DFT results

## B2 RbF
SevenNet-0 (machine-learned potential) results
atomic volume: 21 Å3/atom
experiment: RbF (Fm-3m): volume 22.43 Å³/atom (diffraction)